With DFT (r2SCAN), we obtain for HfGe₅ in Cmcm (spin-unpolarized) a mean atomic volume of 20.5 Å³/atom.
Calculations on Ba₂Hf₇O₁₆ in R-3 with DFT (r2SCAN) yield a mean atomic volume of 12.9 Å³/atom.
Calculations on MnNiAl₂ in P4/mmm with DFT (r2SCAN) yield a mean atomic volume of 12.8 Å³/atom.
Calculations on GaSi₃ in R-3m with DFT (r2SCAN) yield a mean atomic volume of 21.0 Å³/atom.
Calculations on RuTa2O7 in Cm with r2SCAN+rVV10 yield a mean atomic volume of 13.4 Å³/atom.
With DFT (r2SCAN), we obtain for AlB2-type MnB2 in P6/mmm a mean atomic volume of 7.9 Å³/atom. In the lab, it shows a volume of 7.92 Å³/atom (diffraction).
Calculations on Pt₈ReO₄(PO₄)(SO₄)₆ in P-4 with DFT (r2SCAN) yield a mean atomic volume of 14.0 Å³/atom.
With r2SCAN+rVV10, we obtain for InGeSb in P3 a mean atomic volume of 30.5 Å³/atom.
With DFT (r2SCAN), we obtain for Ir₂Si₃ in Pbcn a mean atomic volume of 15.7 Å³/atom.
With DFT (r2SCAN), we obtain for Sr₂AlS₃ in C2/m a mean atomic volume of 27.1 Å³/atom.
Calculations on BeAlO(PO₄) in Pnma with hybrid DFT (HSE06) yield a mean atomic volume of 9.4 Å³/atom.
Calculations on VPO4·2H2O in P21/c with r2SCAN+U yield a mean atomic volume of 9.4 Å³/atom.
With r2SCAN+rVV10, we obtain for In₂SiTe₆ in Cm a mean atomic volume of 31.3 Å³/atom.
With r2SCAN+rVV10, we obtain for MgZn₂Be₂Te₅ in Pc a mean atomic volume of 26.6 Å³/atom.
Calculations on ZnO in P63/mmc with DFT (r2SCAN) yield a mean atomic volume of 9.8 Å³/atom. Experimentally, ZnO (P63mc) has a volume of 11.90 Å³/atom (293 K, diffraction).
With r2SCAN+U, we obtain for Hf₂TiO₅ in Pbca a mean atomic volume of 12.0 Å³/atom.
With r2SCAN+rVV10, we obtain for BeCN₂ in Cmc2₁ a mean atomic volume of 7.5 Å³/atom.
Calculations on MnAl₃ in P4₂/mnm with DFT (r2SCAN) yield a mean atomic volume of 16.2 Å³/atom.
Calculations on Co2Ge3S8 in P-4 with DFT (r2SCAN) yield a mean atomic volume of 21.5 Å³/atom.
Calculations on Hf2Mo2N in P4/mmm with DFT (r2SCAN) yield a mean atomic volume of 15.4 Å³/atom.
Calculations on Ni₃AgAs₃ in P2₁/m with r2SCAN+rVV10 yield a mean atomic volume of 14.6 Å³/atom.
With DFT (r2SCAN), we obtain for Cd₆BeCoCr₁₆S₃₂ in R3m a mean atomic volume of 18.8 Å³/atom.
With r2SCAN+rVV10, we obtain for SnMo₂O₇ in P2₁/c a mean atomic volume of 11.6 Å³/atom.
Calculations on delta-Ni₂Al₃ with DFT (PBEsol) yield a mean atomic volume of 13.5 Å³/atom.
With hybrid DFT (HSE06), we obtain for Ti₂ON₂ in P1 a mean atomic volume of 10.4 Å³/atom.
With DFT (r2SCAN), we obtain for V in P4₁32 (spin-unpolarized) a mean atomic volume of 13.7 Å³/atom. Experiment gives V (Im-3m) a volume of 13.86 Å³/atom (diffraction).
Calculations on Y₈TiB₁₂CO₂ in P-3m1 with DFT (r2SCAN) yield a mean atomic volume of 12.3 Å³/atom.
With DFT (r2SCAN), we obtain for Cu₆FeO₈ in Fm-3m a mean atomic volume of 12.3 Å³/atom.
With DFT (r2SCAN), we obtain for SrLuYO₄ in P-6 a mean atomic volume of 14.4 Å³/atom.
Calculations on MnNiSi in P-62m with DFT (r2SCAN) yield a mean atomic volume of 12.1 Å³/atom.
Calculations on VCo3Pd2 in C2/m with DFT (r2SCAN) yield a mean atomic volume of 12.7 Å³/atom.
Calculations on BiCu(CO₃)₂ in P2₁/c with r2SCAN+rVV10 yield a mean atomic volume of 12.2 Å³/atom.